crystal  symmetry  case  experiment  functional  remark  result
ordered La3MnIn0.5Ga0.5S7  P3  -  -  DFT-PBEsol  not the ground state  G_H 26.81 GPa; isotropic Young's modulus in the Voigt–Reuss–Hill (VRH) scheme 69.43 GPa; maximum zone-centre phonon frequency ω_max of the modelled cell 365.9 cm-1; maximum spin magnetic moment on a single atom 4.180 μ_B; mixing enthalpy with respect to P63 La3MnGaS7 and P63 La3MnInS7 1.307 meV per atom; Hill-averaged Poisson ratio 0.295
Ti3WRu2  P4/mmm  -  -  r2SCAN+SOC  -  density of electronic states g(E) within roughly 0.2 eV on either side of the Fermi level 0.551 states/eV per atom
KSmS2  R-3m  -  -  v2-sregTM  -  density of electronic states g(E) within roughly 0.2 eV on either side of the Fermi level 1.006 states/eV per atom; mean magnitude of the group velocity on the Fermi surface 0.568 10⁵ m/s; spin polarization ratio near the Fermi energy 100 %; maximum spin magnetic moment on a single atom 5.014 μ_B
Cr2NiB2  P4/mbm  neutral B-on-Ni antisite (B_{Ni}), 40-site supercell, all Δμ = 0 relative to the elemental phases  -  DFT-PBEsol  -  energy of formation 0.95 eV
LiCuZnHfS4  P222  -  -  DFT-r2SCAN  -  V/N 20.5 Å³ per atom
Ni6In2N  P4/mmm  neutral vacancy on the Ni sublattice (V_{Ni}) (13-fold site), 36-atom supercell  -  DFT-HSE06  -  density of electronic states g(E) within roughly 0.4 eV on either side of the Fermi level 0.405 states/eV per atom
Sn4Bi2P  R-3m  neutral vacancy on the Sn sublattice (V_{Sn}) (3-fold site), 28-atom supercell  -  DFT-r2SCAN  -  average outward displacement of the defect's nearest neighbors 0.170 Å; largest displacement of a host atom 0.176 Å
Co3LiGa2  P4/mmm  -  -  DFT-PBEsol  -  density of electronic states g(E) within roughly 0.4 eV on either side of the Fermi level 1.106 states/eV per atom; spin polarization ratio near the Fermi energy -15.33 %; G_H 77.45 GPa; isotropic Young's modulus in the Voigt–Reuss–Hill (VRH) scheme 198.0 GPa; C11 210.6 GPa; C12 133.9 GPa
HfCoNiSi3  R3m  neutral vacancy on the Si sublattice (V_{Si}) (next to 3 Co and 1 Ni), 24-atom supercell  -  BLYP  -  density of electronic states g(E) within roughly 0.4 eV on either side of the Fermi level 0.523 states/eV per atom
Sr2NbO4  I4/mmm  neutral Ar interstitial (Ar_{i}), 35-atom supercell  -  DFT-PBEsol  -  density of electronic states g(E) within roughly 0.4 eV on either side of the Fermi level 0.347 states/eV per atom
scheelite lanthanum niobate  -  Hf replacing Nb (Hf_{Nb}), site fraction 1/8  LaNbO4 (C2/c): optical gap 4.35 eV (from a fit that allows for excitons, at an unstated temperature, by diffuse reflectance, on a powder)  HISS  -  theoretical maximum gap around the Fermi energy 6.057 eV; theoretical energy gap between occupied and unoccupied states 0.000 eV; net magnetic moment of the simulation cell (spin only) 1 μ_B; maximum spin magnetic moment on a single atom 0.165 μ_B
(001)-oriented Pd4Au surface  Immm  20.8-Å-thick slab  -  DFT-r2SCAN  -  density of electronic states g(E) within roughly 0.2 eV on either side of the Fermi level 1.742 states/eV per atom
1T-tantalum disulfide  -  Ti replacing Ta (Ti_{Ta}), site fraction 1/9  -  PET-OMAD-S (machine-learned potential)  doubtful: it includes the strain energy of another functional's geometry  substitution energy -0.86 eV
(100)-oriented CaPtGeSi2 surface  I4mm  10.7-Å-thick slab  -  DFT-PBEsol  -  surface energy 1.00 J m⁻²
HgInCl  I4/mmm  Cd replacing In (Cd_{In}), site fraction 1/10  -  DFT-HSE06  doubtful: it includes the strain energy of another functional's geometry  substitution energy 0.59 eV
Sc2TiB6  P-31m  -  -  MS0  -  density of electronic states g(E) within roughly 0.4 eV on either side of the Fermi level 0.251 states/eV per atom